Sr2Ca2As2O [I4/mmm]
functional: r²SCAN+rVV10
mean atomic volume: 24.3 Å³/atom

MnGa2Se4 [I-42m]
functional: r2SCAN meta-GGA
mean atomic volume: 24.9 Å³/atom
observed: MnGa2Se4 (I-4): volume = 24.76 Å³/atom (diffraction)

MgNiPtO4 [Imma]
functional: r²SCAN+U
mean atomic volume: 11.1 Å³/atom

FrNbV2O8 [P-3m1]
functional: r²SCAN+U
mean atomic volume: 19.1 Å³/atom

NbFeRuAl [F-43m]
functional: r2SCAN meta-GGA
mean atomic volume: 13.7 Å³/atom

Na2Hf(OH)6 [R-3]
functional: r²SCAN+rVV10
mean atomic volume: 9.4 Å³/atom
observed: volume = 9.84 Å³/atom (diffraction)

Rb3V5O14 [P31m]
functional: r2SCAN meta-GGA
mean atomic volume: 15.8 Å³/atom
observed: volume = 15.78 Å³/atom (293 K, diffraction)

MnInAlSe4 [I-4]
functional: r²SCAN+rVV10
mean atomic volume: 26.4 Å³/atom